compound	symmetry	system	theory	remark	result	expt.
TaCuGe	P63/mmc	-	PET-OMat-S (machine-learned potential)	without LO-TO splitting	maximum zone-center phonon frequency (no LO-TO splitting) 249 1/cm	-
lutetium iron antimonide Lu3FeSb	Pm-3m, No. 221	-	PET-OMat-S (machine-learned potential)	-	E_f -0.2 eV/atom	-
Zn2PtO4	Cmmm	-	HSE06	-	E_f -1.0 eV/atom	-
intermetallic TiMoNiAu	P4mm, No. 99	-	LAK	-	average DOS within approximately ±0.2 eV of the Fermi level 1.197 states/eV per atom; average electron speed at the Fermi level 1.843 10⁵ m/s	-
zirconium platinum germanide ZrPtGe	F-43m, No. 216	ε_biax = -3% in the (001) plane	LDA (VWN)	-	computed electronic band gap 1.1 eV	-
zinc indium gallium oxide Zn4InGaO7	P6_3/mmc, No. 194	ε_biax = -2.4% in the (0001) plane	r2SCAN	-	a-axis lattice constant 3.200 angstrom; unit-cell edge length c 33.52 angstrom; density 6.233 g/cm^3; mean nearest-neighbor separation 1.960 angstrom; minimum first-shell distance around Zn 1.958 angstrom; longest Zn bond length in the first coordination shell 1.967 angstrom	unstrained Zn4InGaO7 (P63/mmc): a = 3.285, c = 32.906 Å (single crystal, single-crystal XRD)
2H-stannic sulfide	P-3m1, No. 164	ε_biax = -1.5% in the (0001) plane	r2SCAN+D3(BJ)	-	perpendicular strain ε_⊥ along the (0001) normal 1.102 %	-
Na2HfSO6	R-3, No. 148	-	PBEsol	-	E_f -2.0 eV/atom	-
HfSn2S2Se4	P3m1, No. 156	-	rSCAN	-	computed electronic band gap 0.6 eV	-
intermetallic ScCoZn	Imma, No. 74	-	PBEsol	-	volume 14 Å3/atom	-
intermetallic Zr3Au	P4/mmm, No. 123	using the Nb3Au cell parameters	PBEsol	-	product of resistivity and electron mean free path in the ab plane 6.276 10⁻¹⁶ Ω m²; ρ_0λ along c 10.00 10⁻¹⁶ Ω m²	-
intermetallic MoWAl	Cmcm, No. 63	-	optB88-vdW	-	average DOS within approximately ±0.2 eV of the Fermi level 0.577 states/eV per atom	-